Computed values

monoclinic YScIn2Al2N6 (C2, No. 5) was studied in DFT-PBE, where its directionally averaged hole effective mass (harmonic mean) equals 0.479 m0.

As measured, RbNiCl3 (P63/mmc) has a = 6.955, c = 5.906 Å (diffraction). hexagonal perovskite rubidium nickel chloride was studied in DFT-PBEsol, where its unit cell dimension a equals 6.882 Å and its c-axis length equals 5.815 Å.

The (10-10) surface of Ti4Al2CN (P-3m1) (10.4 Å film) was studied in DFT-PBE (remark: doubtful: it includes the strain energy of another functional's geometry), where its γ_surf equals 2.60 J m-2.

Within PBE+D3(BJ), an O atom occupying a N lattice site (site 2 of 6) in trigonal ordered Al0.5In0.5N (P3m1, No. 156) (1 out of 24) (remark: doubtful) is found to have an energy of substitution of -1.94 eV.

Within DFT-PBE, a two-dimensional crystal of Janus PtSSe (4 ML) (remark: doubtful) is found to have a workfunction of 5.55 eV.

a trigonal Hf2TiC3(10-10) slab (P-3m1, No. 164) (11.1 Å thick film) was studied in DFT-PBEsol, where its density of electronic states g(E) within roughly 0.2 eV on either side of the Fermi level equals 0.458 states/eV per atom.

A thin film exposing the (11-20) face of ordered Cs0.5K0.5Br (~7 Å thick) was studied in PBE0@PBE, where its ionization energy equals 6.72 eV.

A neutral Al-on-La antisite defect in rhombohedral LaYAl2O6 (R32, No. 155) (calculated in a cell of 40 atoms) was studied in DFT-PBE, where its avg. 1NN radial relaxation around the defect (+ outward, − inward) equals -0.501 Å and its maximum host-atom displacement equals 0.501 Å.

A neutral Al vacancy in Mg2GaAl3O8 (R-3m) (28-atom cell) was studied in DFT-r2SCAN, where its total magnetization of the cell equals 3 Bohr magnetons and its largest local magnetic moment (spin contribution) equals 0.489 Bohr magnetons.

orthorhombic Ba6SiGeI4 (Fdd2, No. 43) was studied in HSE06@PBE, where its theoretical Eg equals 0.70 eV.

Pb substituting for Hg (site 3 of 3) in Hg3Zn5S8 (P3m1) (1 in 9) was studied in HSE06@PBE, where its theoretical maximum gap around the Fermi energy equals 1.414 eV and its theoretical energy gap between occupied and unoccupied states equals 1.414 eV.

a tetragonal FeCoPd(100) slab (I4mm, No. 107) (4.3 Å thick film) was studied in DFT-PBE, where its density of electronic states g(E) within roughly 0.2 eV on either side of the Fermi level equals 0.936 states/eV per atom, its spin polarization P close to the Fermi level equals -65.64 % and its largest local magnetic moment (spin contribution) equals 2.959 Bohr magnetons.